Computed values

Ta8Ir (I4/mmm), on the lattice of V8Ir by r2SCAN meta-GGA -> mean distance to the nearest neighbour 2.572 Å, mean distance from the Ta site to its 8 nearest neighbours 2.582 Å
MgZn2O3 (magnesium zinc oxide) (I4/mmm), at 6 GPa by BLYP+D3(BJ) -> calculated band gap 1.91 eV; vs observed: MgZn2O3 (alloy, P63mc): band gap = 3.99 eV (film, optical transmission)
GaAs (gallium arsenide), under uniaxial strain of +3.6% in the [111] direction by MS2 -> volume 23.5 Å³/atom; vs observed: unstrained GaAs (F-43m): volume = 22.59 Å³/atom (diffraction)
GaAl7N4Sb4 (R3m) by HSE06 hybrid DFT -> calculated band gap 0.00 eV
TiMoGe2Si2 (Amm2), under uniaxial strain of -1% in the [001] direction by DFT-LDA -> volume 14.0 Å³/atom
half-Heusler TiPtGe (F-43m) by revPBE0 -> calculated band gap 2.32 eV
In6Al2O (indium aluminum oxide) (Fm-3m), in the Sc6Al2O lattice by HSE06 hybrid DFT -> lowest optical phonon at the zone centre (negative if imaginary) -51.47 cm⁻¹
Hf2TaNbC4 (hafnium tantalum niobium carbide) (I4/mmm) by DFT-LDA -> density of states within about 0.2 eV of the Fermi level 0.296 states/eV per atom
Ta-Cu compound Ta5Cu (C2/m) by DFT (PBEsol) -> volume 16.8 Å³/atom
YRhCuSi2 (I-4m2) by r2SCAN meta-GGA -> phonon-limited resistivity at 300 K 23.3 μΩ cm
WTiZrSnS8 (P-1) by PET-MAD-S 1.6 (machine-learned potential) -> shear modulus (Hill average) 26.13 GPa, Young's modulus (Hill average) 62.75 GPa, highest zone-centre vibration of the computed cell 366.1 cm⁻¹, Poisson's ratio (Hill average) 0.201, longitudinal speed of sound in a polycrystal 3.986 km/s, transverse speed of sound in a polycrystal 2.439 km/s
Pt-Cu-Al compound PtCu2Al (I-4m2) by DFT (PBEsol) -> bulk modulus 187 GPa
Cd2HgZn3S6 (cadmium mercury zinc sulfide) (P3m1) by WC (remark: doubtful: it includes the strain energy of another functional's geometry) -> energy of formation -0.62 eV/atom
Ni-Au-Zn compound NiAu2Zn (Pmmm) by r2SCAN+rVV10 -> calculated band gap 0.00 eV
NaAlAsH (P6_3mc) by DFT (PBEsol) -> bulk modulus 37 GPa
SrFe2O6 (P-31m) by OFR2 (remark: not the ground state) -> hole mass (harmonic mean over directions) 3.646 m_e, largest spin moment on one atom 2.228 μB
Sr2Ir2AlSi (strontium iridium aluminum silicide) (P4mm) by TPSS -> density of states within about 0.4 eV of the Fermi level 0.487 states/eV per atom
TlHHfF6 (P1) by HSE12 -> calculated smallest direct gap 7.392 eV
Zr-Pd-Au compound ZrPd2Au (I4/mmm) by OFR2 -> energy of formation -0.74 eV/atom
Ga2NAs (P3m1), ε_biax = +0.5% in the (11-20) plane by DFT (PBEsol) -> lowest optical phonon at the zone centre (negative if imaginary) 46.72 cm⁻¹
BaMg2P2 (barium magnesium phosphide) (Fddd) by r2SCAN meta-GGA -> density 3.251 g/cm³, mean distance to the nearest neighbour 2.678 Å, lattice constant a 8.382 Å, lattice constant b 10.78 Å, lattice constant c 11.21 Å, shortest distance from Mg to another atom 2.538 Å
SnPb3S3Se (Pmmm) by HSE06 hybrid DFT -> calculated band gap 0.16 eV
Ca-Co-Pt compound Ca2Co3Pt (R-3m) by r2SCAN meta-GGA -> calculated band gap 0.00 eV
Ti2InS (R3m) by PET-MAD-S 1.6 (machine-learned potential) -> energy of formation -0.93 eV/atom